tetragonal Ti-Pt-Au compound Ti5Pt4Au in P4/mmm, no. 123; r2SCAN; a 2.823 angstrom; c-axis length 19.48 angstrom; calculated density 13.01 g/cm³; mean nearest-neighbour distance 2.773 angstrom
monoclinic NaHO in P2_1/m, no. 11; PBEsol; calculated density 2.127 g/cm³; mean nearest-neighbour distance 1.417 angstrom; a 3.405 angstrom; cell parameter along the b axis 3.371 angstrom; c-axis length 5.696 angstrom; conventional unit cell angle β 107.1 deg; vs measured: NaHO (Cmcm): density = 2.03 g/cm³
orthorhombic C6H5I2N in P2_12_12_1, no. 19, -1% biaxial strain parallel to (010); AK13; calculated direct gap Eg,dir 3.316 eV
hexagonal AgAlO2 (silver aluminum oxide) in P6_3/mmc, no. 194; HSE06+BSE; median photon energy hν for optical transitions 5.349 eV
WAl2Mo2C5 in R3m; SCAN+rVV10; calculated energy band gap 0.0 eV
monoclinic MgHg3S4 (magnesium mercury sulfide) in C2/m, no. 12; HSE06; calculated energy band gap 1.3 eV
In2AlGaS4 in C2, at 2 GPa; PET-OMat-S (machine-learned potential); cell volume per atom 23 Å3/atom
trigonal B3NP2 in P3m1, no. 156; PET-OMat-S (machine-learned potential) (remark: without LO-TO splitting); maximum zone-center phonon frequency (no LO-TO splitting) 968 1/cm
cubic Sr2HfFeO6 (strontium hafnium iron oxide) in Fm-3m, no. 225; HSE12; calculated energy band gap 0.0 eV
LiAg2SbSe4 in I-4; PET-MAD-S 1.6 (machine-learned potential); frequency of the lowest Γ-point optical mode (negative values denote imaginary frequencies) 17.38 1/cm
orthorhombic BaSrTi2O6 (barium strontium titanium oxide) in Pmm2, no. 25; HSEsol; calculated energy band gap 3.2 eV; vs measured: Ba0.5Sr0.5TiO3 (alloy, Pm-3m): optical gap = 3.96 eV (film)
orthorhombic HfSi3C4 in Amm2, no. 38, atomic ordering with Pm symmetry; GW (G₀W₀@r²SCAN); photon energy at which the absorption coefficient reaches 10 μm⁻¹ 3.322 eV; optical reflectivity at a wavelength of 589 nm 26.44 %; 589 nm refractive index 3.117; Im(ñ) at 589 nm 0.000; 193 nm refractive index 2.800; Im(ñ) at 193 nm 1.945
orthorhombic Si2CGe in Cmm2, no. 35, ε_[001] = +2%, uniaxial; PBEsol; cell volume per atom 15 Å3/atom
Ni2Mo3O8 in P63mc, -1% biaxial strain in the (0001) plane; HSE06 (remark: doubtful: a label or description may not fit the structure that was computed); maximum local spin moment 1.722 Bohr magnetons; vs measured: unstrained Ni2Mo3O8 (hexagonal, polar honeycomb M2Mo3O8 type, P63mc): ordered moment = 1.1 μB (single crystal, for Ni, 2 K, single-crystal neutron diffraction)
tetragonal BaVNiP2 (barium vanadium nickel phosphide) in I-4m2, no. 119; PBEsol; mL (most magnetic element) -0.005 Bohr magnetons; Poisson's ratio νH in the Hill approximation 0.258; vL (polycrystal) 5.132 km s⁻¹; S-wave velocity of the polycrystalline material 2.933 km s⁻¹; Debye characteristic temperature from elastic data 365.8 K
tetragonal AgHg2GaTe4 (silver mercury gallium telluride) in I-42m, no. 121, -2.25% biaxial strain parallel to (001); HSE06; calculated direct gap Eg,dir 0.532 eV; energy relative to the unstrained structure 5.042 meV atom⁻¹; average in-plane normal stress (+ tensile, − compressive) -1.089 GPa